First-principles data

1. Ga2AlN3 (P3m1), +1.5% biaxial strain in the (0001) plane, other dimensions held: DFT-PBE harmonic mean of the directional hole effective masses 0.601 m_e, E_strain 7.021 meV/atom, direction-averaged in-plane stress σip (positive for tension) 6.460 GPa
2. SnSiO4 (P2), +0.8% biaxial strain in the (010) plane: DFT-r2SCAN CBM effective mass 0.48 m_e
3. H4NF (P63mc): vdW-DF-cx cell volume per atom 10.0 A^3/atom; vs expt.: volume = 10.17 Å³/atom (diffraction)
4. rock-salt PbSe: GW (G0W0 from PBE) calculated energy gap 0.59 eV; vs expt.: band gap = 0.26 eV (halite, 298 K)
5. ordered Ta₁.₅Nb₀.₅O₅ (Pm, monoclinic): LDA+U CBM effective mass 0.67 m_e
6. cubic Cs₂AgBiCl₆, -2.4% biaxial strain parallel to (111): DFT-r2SCAN cell volume per atom 30.9 A^3/atom; vs expt.: unstrained Cs2AgBiCl6 (Fm-3m): volume = 31.43 Å³/atom (293 K, diffraction)
7. Ge₃Sc₂Se₃Te₃ (C2/m, monoclinic): DFT-PBE cell volume per atom 26.3 A^3/atom
8. ScGa₂AlO₆ (R3, rhombohedral): DFT-r2SCAN enthalpy of formation -2.79 eV atom⁻¹
9. Zr₄C₃N (Pm3̄m, cubic), in the Ti₄C₃N lattice: LDA (VWN) (remark: doubtful) D(E) averaged from about 0.2 eV below to about 0.2 eV above EF 0.168 states/eV per atom
10. WZ AlAs, in the GaAs lattice: DFT-PBE C33 138.3 GPa, C44 31.72 GPa, isotropic aggregate VP 5.715 km/s, isotropic aggregate VS 3.288 km/s, Debye temperature from elastic wave velocities 378.3 K; vs expt.: unstrained AlAs (F-43m): longitudinal speed of sound = 5.7 km/s (approximate, derived from GaAs/AlAs superlattice line frequencies with elastic model, along growth axis, Raman folded acoustic phonons); unstrained AlAs (sphalerite, F-43m): Debye temperature = 417 K
11. WTiO4 (Cmmm), +1.12% shear strain between [100] and [010]: PET-OMat-S (machine-learned potential) (remark: doubtful: it relaxed to a cell whose proportions differ from the given one's by over 8%) E_strain 0.182 meV/atom, τ 0.451 GPa
12. ordered Cd₀.₅Zn₀.₅Se (P3m1, trigonal): DFT (LDA) enthalpy of formation -0.52 eV atom⁻¹
13. CrWVO6 (P-421m), -1.2% biaxial strain in the (001) plane: MACE-MPA-0 (machine-learned potential) E_strain 3.033 meV/atom, direction-averaged in-plane stress σip (positive for tension) -3.674 GPa
14. Ga2Al2N3Sb (Pm): DFT-PBEsol lowest q = 0 optical phonon frequency ν_opt (minus sign if imaginary) 74.89 cm^-1
15. AlBN₂ (P3m1, trigonal): r²SCANh calculated min. direct gap 6.236 eV
16. AlCu (Pm3̄m, cubic): DFT-PBEsol cell volume per atom 12.9 A^3/atom; vs expt.: AlCu (C2/m): volume = 14.03 Å³/atom (diffraction)
17. SrPbTi₂O₆ (I4mm, tetragonal): DFT-PBEsol harmonic mean of the directional hole effective masses 0.948 m_e
18. Sr₃HfTi₂O₉ (P4/mmm, tetragonal), +2% biaxial strain parallel to (001): SevenNet-l3i5 (machine-learned potential) cell volume per atom 13.4 A^3/atom
19. RhCo (P6̄m2, hexagonal), +1.5% biaxial strain parallel to (112̄0): rVV10 cell volume per atom 13.4 A^3/atom
20. InS (C2/m, monoclinic), under 1.5 GPa pressure: PBE+D3(BJ) cell volume per atom 21.4 A^3/atom; vs expt.: InS (Pnnm) at ambient pressure: volume = 23.29 Å³/atom (diffraction)
21. NiCu (P6̄m2, hexagonal): DFT-PBE electronic density of states at the Fermi level N(EF) 0.769 states/eV per atom, average band velocity magnitude at EF 3.813 10⁵ m/s
22. RbPbI2Br (P4/mmm), at 3 GPa: GW (G0W0 from PBE) calculated energy gap 1.64 eV
23. Gd₂Rh₃Al₉ (Cmcm, orthorhombic): PBE+U cell volume per atom 17.0 A^3/atom
24. Sc₂RuFeO₆ (R3, rhombohedral): PET-OMat-S (machine-learned potential) (remark: without LO-TO splitting) ω_max(Γ) 568 cm^-1
25. Sr₂GaTaO₆ (I4/m, tetragonal), -3% [001] uniaxial strain: HSE06@PBE calculated energy gap 5.99 eV
26. FeCo₃PtNi₃ (P4mm, tetragonal): PET-OMat-S (machine-learned potential) C44 128.9 GPa
27. rock-salt NaF (Fm3̄m, cubic), +4.5% shear, axes [001] and [110]: GW (G0W0 from PBE) calculated energy gap 10.21 eV; vs expt.: unstrained NaF (NaCl structure, Fm-3m): band gap = 12.0 eV (approximate value)
28. CoPtCu₄ (R3̄m, rhombohedral): DFT-r2SCAN D(E) averaged from about 0.2 eV below to about 0.2 eV above EF 0.427 states/eV per atom, degree of spin polarisation around EF -12.23 %, maximum spin magnetic moment on a single atom 1.934 Bohr magnetons
29. ZrTi₂Cr₂N₅ (R3m, rhombohedral): DFT-PBE D(E) averaged from about 0.2 eV below to about 0.2 eV above EF 0.362 states/eV per atom, degree of spin polarisation around EF -20.81 %, maximum spin magnetic moment on a single atom 2.315 Bohr magnetons
30. wurtzite SiC, -0.75% [112̄0] uniaxial strain: DFT-PBEsol (remark: without LO-TO splitting) ω_max(Γ) 828 cm^-1; vs expt.: unstrained SiC (3-layer polytype, F-43m): highest zone-centre phonon = 795 cm⁻¹ (Raman)
31. ZrMoP (P-62m), +1.6% biaxial strain in the (0001) plane: DFT-PBE electronic density of states at the Fermi level N(EF) 0.428 states/eV per atom
32. Ni6GaBi (Pmm2): DFT (LDA) enthalpy of formation -0.02 eV atom⁻¹